We ran HSEsol on a neutral H interstitial in H2MnO2 [C2/m] (30-atom cell) and found that its computed largest E_g near the Fermi energy is 2.363 eV and its computed energy of the lowest unoccupied state relative to the highest occupied state is 0.000 eV. When a neutral Cd-site vacancy (V_Cd) in spinel CdIn₂O₄ [Fd3̄m, #227] (periodic cell with 28 atoms) is calculated with PW91, the computed largest E_g near the Fermi energy is 0.736 eV and the computed energy of the lowest unoccupied state relative to the highest occupied state is 0.098 eV. We ran DFT (PBEsol) on the silver bismuth sulfide AgBiS₂ [R3̄m, #166] and found that its computed largest E_g near the Fermi energy is 0.347 eV and its computed energy of the lowest unoccupied state relative to the highest occupied state is 0.347 eV. As measured, AgBiS2 (phase not stated) has a band gap of 0.9 eV (reflectivity). When B1 RbF is calculated with PBE+D3, the computed largest E_g near the Fermi energy is 5.524 eV and the computed energy of the lowest unoccupied state relative to the highest occupied state is 5.524 eV. When it is measured, the band gap is 10.0 eV (cubic NaCl). When a neutral P-on-Hg antisite defect (P_Hg) in mercury phosphide HgP₄ [P2₁/c, #14] (periodic cell with 40 atoms) is calculated with HSEsol (remark: doubtful), the computed largest E_g near the Fermi energy is 0.643 eV. When a neutral As interstitial in Al4As3P [P-43m] (64-atom cell) is calculated with HSE06@PBE (remark: doubtful), the computed largest E_g near the Fermi energy is 0.821 eV. When a neutral O-site vacancy (V_O) in cuprite-type Ag₂O [Pn3̄m, #224] (periodic cell with 48 atoms) is calculated with r2SCAN meta-GGA, the computed largest E_g near the Fermi energy is 0.727 eV and the computed energy of the lowest unoccupied state relative to the highest occupied state is 0.727 eV. In experiments on undoped Ag2O (Pn-3m), the band gap is 1.2 eV. We ran PBE+D4 on wurtzite ZnS (ε_biaxial = -0.5%, strain plane (0001)) and found that its computed largest E_g near the Fermi energy is 2.098 eV and its computed energy of the lowest unoccupied state relative to the highest occupied state is 2.098 eV. In experiments on unstrained ZnS (2H, P63mc), the band gap is 3.91 eV (2 K, gap at Gamma). We ran DFT-LDA on substitutional Sb on the As site (Sb_As) in zincblende AlAs [F4̄3m, #216] (1 of 16 replaced) and found that its computed largest E_g near the Fermi energy is 1.290 eV and its computed energy of the lowest unoccupied state relative to the highest occupied state is 1.290 eV. When undoped AlAs (F-43m) is measured, the band gap is 2.16 eV (approximate). We ran DFT (PBEsol) on substitutional N on the O site (N_O) (site 5 of 6) in tungsten molybdenum oxide W₃MoO₁₂ [P4mm, #99] (doped with 8.33% nitrogen) and found that its computed largest E_g near the Fermi energy is 0.279 eV and its computed energy of the lowest unoccupied state relative to the highest occupied state is 0.000 eV. We ran HSE06 hybrid DFT on substitutional Sb on the Se site (Sb_Se) (site 2 of 3) in S1 Se3 W2 [P3m1, #156] (1 of 12 replaced) and found that its computed largest E_g near the Fermi energy is 1.005 eV and its computed energy of the lowest unoccupied state relative to the highest occupied state is 0.000 eV. When the lanthanum yttrium niobium oxide LaYNb₂O₈ [C2, #5] is calculated with HSE06@PBE, the computed largest E_g near the Fermi energy is 5.714 eV and the computed energy of the lowest unoccupied state relative to the highest occupied state is 5.714 eV. We ran rVV10 on the rubidium chloride RbCl [R3̄m, #166] (ε_biaxial = +1%, strain plane (111)) and found that its computed largest E_g near the Fermi energy is 4.399 eV and its computed energy of the lowest unoccupied state relative to the highest occupied state is 4.399 eV. As measured, unstrained RbCl (rock salt, Fm-3m) has a band gap of 8.5 eV (mostly low-temperature values). When B substituting for C (site 5 of 7) in 21R-SiC [R3m] (14.3% B) is calculated with GFN1-xTB (tight binding), the computed largest E_g near the Fermi energy is 0.325 eV and the computed energy of the lowest unoccupied state relative to the highest occupied state is 0.000 eV. Experimentally, undoped SiC (21R, R3m) has a band gap of 2.86 eV (4.2 K, indirect, exciton gap (exciton binding energy not added)). We ran mBJ on substitutional Mg on the In site (Mg_In) (next to 4 As) in As5 Ga4 In2 Sb1 [Cm, #8] (doped with 16.7% magnesium) and found that its computed largest E_g near the Fermi energy is 0.429 eV and its computed energy of the lowest unoccupied state relative to the highest occupied state is 0.000 eV. When a neutral P-site vacancy (V_P) (site 2 of 5) in a sheet of As1 Ge5 P5 Si1 (periodic cell with 36 atoms) is calculated with DFT (PBE), the computed largest E_g near the Fermi energy is 0.554 eV and the computed energy of the lowest unoccupied state relative to the highest occupied state is 0.000 eV. When MoSSe [P3m1] is calculated with HSE06@PBE, the computed largest E_g near the Fermi energy is 1.119 eV and the computed energy of the lowest unoccupied state relative to the highest occupied state is 1.119 eV. Experiment gives MoSSe (P3m1) a band gap of 1.96 eV (film, 1 layer, 13 K, scanning tunnelling spectroscopy). When B substituting for Ge in Sn3SiGe2C6 [Cm] (1 in 6) is calculated with RPBE, the computed largest E_g near the Fermi energy is 1.143 eV and the computed energy of the lowest unoccupied state relative to the highest occupied state is 0.000 eV. When substitutional Ga on the Sn site (Ga_Sn) (site 1 of 3) in tin carbide SnC [P6₃mc, #186] (doped with 4.17% gallium) is calculated with DFT (PBE), the computed largest E_g near the Fermi energy is 0.669 eV and the computed energy of the lowest unoccupied state relative to the highest occupied state is 0.000 eV. When Al2 As1 P1 [R3m, #160] is calculated with r2SCAN meta-GGA, the computed largest E_g near the Fermi energy is 1.721 eV and the computed energy of the lowest unoccupied state relative to the highest occupied state is 1.721 eV. When Ta substituting for Ti in Pb3ZrTi2O9 [Cmm2] (1 in 4) is calculated with DFT (PBE), the computed largest E_g near the Fermi energy is 2.518 eV and the computed energy of the lowest unoccupied state relative to the highest occupied state is 0.000 eV. When substitutional S on the N site (S_N) (site 3 of 4) in Ge1 N4 Si2 [P2₁/m, #11] (1 of 16 replaced) is calculated with DFT (PBEsol), the computed largest E_g near the Fermi energy is 2.825 eV and the computed energy of the lowest unoccupied state relative to the highest occupied state is 0.000 eV. We ran HSE06 hybrid DFT on 2H-WSe₂ [P6₃/mmc, #194] (ε_biaxial = +0.8%, strain plane (0001)) and found that its computed largest E_g near the Fermi energy is 1.378 eV and its computed energy of the lowest unoccupied state relative to the highest occupied state is 1.378 eV. In the lab, unstrained WSe2 (layer-type, P63/mmc) shows a band gap of 1.2 eV. We ran HSE06 hybrid DFT on a neutral Si-on-Ge antisite (site 1 of 5) in SiGe5N8 [Pm] (42-atom cell) and found that its computed largest E_g near the Fermi energy is 3.859 eV and its computed energy of the lowest unoccupied state relative to the highest occupied state is 3.859 eV. When the scandium indium aluminum nitride ScInAlN₃ [P3m1, #156] is calculated with HSE06 hybrid DFT, the computed largest E_g near the Fermi energy is 2.900 eV and the computed energy of the lowest unoccupied state relative to the highest occupied state is 2.900 eV. When substitutional Sn on the As site (Sn_As) (site 1 of 3) in Al5 As3 P1 Sb1 [R3m, #160] (1 of 12 replaced) is calculated with DFT-LDA, the computed largest E_g near the Fermi energy is 0.395 eV and the computed energy of the lowest unoccupied state relative to the highest occupied state is 0.000 eV. We ran revTPSS on the tungsten molybdenum selenide WMoSe₄ [P3̄m1, #164] and found that its computed largest E_g near the Fermi energy is 0.783 eV and its computed energy of the lowest unoccupied state relative to the highest occupied state is 0.783 eV. Experiment gives Mo0.5W0.5Se2 (monolayer, P63/mmc) an optical gap of 1.65 eV (monolayer, 12 K, photoluminescence). When substitutional Ge on the As site (Ge_As) (next to 3 Al and 1 In) in indium aluminum arsenide InAl₂As₃ [C222, #21] (1 of 12 replaced) is calculated with DFT (PBEsol), the computed largest E_g near the Fermi energy is 0.761 eV and the computed energy of the lowest unoccupied state relative to the highest occupied state is 0.000 eV. We ran DFT (PBE) on a neutral N vacancy (site 3 of 4) in α-Si3N4 [P31c] (28-atom cell) (remark: doubtful: the moment doesn't fit the electron count, so bands are partly filled on this k-mesh) and found that its computed largest E_g near the Fermi energy is 1.260 eV and its computed energy of the lowest unoccupied state relative to the highest occupied state is 0.000 eV. Experimentally, undoped Si3N4 (P31c) has an optical gap of 5.6 eV (powder, diffuse reflectance edge). When substitutional Ni on the Zn site (Ni_Zn) (site 1 of 2) in magnesium zinc oxide MgZnO₂ [R3m, #160] (1 of 8 replaced) is calculated with DFT (PBEsol), the computed largest E_g near the Fermi energy is 0.642 eV and the computed energy of the lowest unoccupied state relative to the highest occupied state is 0.000 eV. When Mg0.5Zn0.5O (alloy) is measured, the band gap is 4.5 eV (film). We ran PBE0 on N8 Sb3 V3 [R3, #146] and found that its computed largest E_g near the Fermi energy is 2.450 eV and its computed energy of the lowest unoccupied state relative to the highest occupied state is 2.450 eV. When a neutral Hf interstitial (Hfᵢ) in hafnium zirconium oxide HfZrO₄ [I4₁/a, #88] (periodic cell with 24 atoms) is calculated with HSE06@PBE, the computed largest E_g near the Fermi energy is 3.542 eV and the computed energy of the lowest unoccupied state relative to the highest occupied state is 1.350 eV.